DFT results

Within PET-OMAD-S (machine-learned potential), the point defect N_C in a sheet of Nb2CSe2 (1 in 9) is found to have a substitution energy of -1.05 eV.

the intermetallic CaMg4Au2 (0 0 1) surface [P4_2/mnm, no. 136] (8.9 Å film) was studied in HSE06, where its computed band gap equals 0.00 eV.

SrGa2Si2 [P-3m1] was studied in sX-LDA, where its computed band gap equals 0.00 eV.

Within r2SCAN+SOC, the neutral point defect H_i in intermetallic La7Ir3 [P6_3mc, no. 186] (40-atom cell, La-rich) (remark: doubtful: it includes the strain energy of another functional's geometry) is found to have a defect formation energy of -0.90 eV.

The point defect Ca_Mg (site 1 of 2) in intermetallic SrMg2Rh [R3m, no. 160] (1 in 16) was studied in r2SCAN+SOC, where its density of states within about 0.4 eV of the Fermi level equals 0.480 states/eV per atom.

Within r²SCAN, the point defect Ta_Nb in strontium aluminum niobium oxide (SrAlNbO5) [C2/c, no. 15] (1 in 4) is found to have a lattice constant a of 6.873 Å, a lattice constant b of 9.129 Å, a lattice constant c of 7.438 Å, a mean distance from the doped site to its 6 nearest neighbours of 1.982 Å and a change in volume per atom of -0.008 %.

Within WC, ordered Hf0.25Zr0.75Se2 [P1, no. 1] is found to have a computed band gap of 0.54 eV.

Ti2Rh [I4/mmm] was studied in LDA, where its density of states within about 0.4 eV of the Fermi level equals 0.673 states/eV per atom.

Pb substituting for Al in BeAl2SiN4 [I-42m] (1 in 16) was studied in MACE-MPA-0 (machine-learned potential), where its substitution energy equals 6.37 eV.

Within PBEsol, the neutral point defect F_i in In2NAs [P1, no. 1] (24-atom cell, from the pure elements) is found to have a defect formation energy of -2.60 eV.

A (0 1 0) slab of titanium vanadium silicide (Ti2VSi3) [Amm2, no. 38] (5.6 Å film) was studied in LDA (remark: doubtful: it includes the strain energy of another functional's geometry), where its surface energy equals 2.40 J/m².

Within LDA, a (10-10) film of Sc3Pt2 (about 12 Å thick, with Ni for the outermost Pt) is found to have a computed band gap of 0.00 eV.

Within PBEsol, the ordered Hf0.5Ti0.5Si2 (1 1 0) surface [F222, no. 22] (6.3 Å film) is found to have a surface energy of 2.37 J/m².

The (110) surface of Ca3In3Sn2 [Cmcm] (8.7 Å film) was studied in HSE06, where its computed band gap equals 0.00 eV.

Within HSE06, a neutral P vacancy (4-fold site) in Ca2MgPt7P3 [I-4m2] (26-atom cell, from the pure elements) (remark: doubtful: it includes the strain energy of another functional's geometry) is found to have a defect formation energy of 2.89 eV.

A substitutional vanadium impurity at the Mn site in intermetallic TiMo2Mn [F-43m, no. 216] (1 in 8) was studied in MACE-MPA-0 (machine-learned potential), where its substitution energy equals 0.15 eV.

As measured, SrTiO3 (Pm-3m) has a band gap of 3.2 eV (powder, photoelectrochemical photocurrent spectrum). SrTiO3 [R-3c] was studied in DD-RSH-CAM+SOC, where its computed widest gap near the Fermi level equals 4.532 eV and its computed gap between filled and empty levels equals 4.532 eV.

intermetallic NbVAu [Cmmm, no. 65] was studied in r²SCAN, where its mean distance from V to its 12 nearest neighbours equals 2.852 Å.

A (1 0 0) slab of niobium tungsten boride (NbWB) [Cmcm, no. 63] (4.9 Å film) was studied in HSE06 (remark: doubtful: it includes the strain energy of another functional's geometry), where its surface energy equals 4.36 J/m².

Within r²SCAN, the (001) surface of CoPd2 [I4/mmm] (11.1 Å film) is found to have a surface energy of 1.43 J/m².

BaPt4B4 [I4/m] was studied in PBEsol, where its density of states within about 0.4 eV of the Fermi level equals 0.230 states/eV per atom.

Within r2SCAN+D3(BJ)-ATM, the (101) surface of Au2In [I4/mcm] (6.8 Å film) is found to have a work function of 4.52 eV.

The (11-20) surface of HgZn4SeTe4 [R3m] (8.6 Å film) was studied in r²SCAN, where its electron affinity equals 3.69 eV.

AlGa2S3 [Cm] was studied in r2SCAN+D3(BJ), where its mean distance from Ga to its 4 nearest neighbours equals 2.370 Å and its mean distance from Al to its 4 nearest neighbours equals 2.339 Å.